In the lab, unstrained AlSb (F-43m) shows a volume of 28.86 Å³/atom (diffraction). Calculations on aluminum antimonide (AlSb) (-1% [110] uniaxial strain) with PBEsol+D3(BJ) yield a mean atomic volume of 28.6 Å3/atom. Calculations on AgBSeS [Cc] with PBEsol yield a mean atomic volume of 20.5 Å3/atom. With LDA, we obtain for Hg2CuTi-type GaCoTi<sub>2</sub> a mean atomic volume of 13.2 Å3/atom. Calculations on MoWPt10 [C2/m] with vdW-DF2 yield a mean atomic volume of 17.2 Å3/atom. Calculations on the Mg-Ru-Pd-In compound MgRuPdIn [F-43m] with WC yield a mean atomic volume of 16.1 Å3/atom. Calculations on magnesium mercury telluride (MgHgTe<sub>2</sub>) [I-42d] (at a pressure of 1 GPa) with PBEsol yield a mean atomic volume of 33.1 Å3/atom. Calculations on Pd8Ga [I4/mmm] with PET-OMat-S (machine-learned potential) yield a mean atomic volume of 15.2 Å3/atom. Calculations on the Mg-Cd compound MgCd<sub>5</sub> [P-62m] with PBEsol yield a mean atomic volume of 20.7 Å3/atom.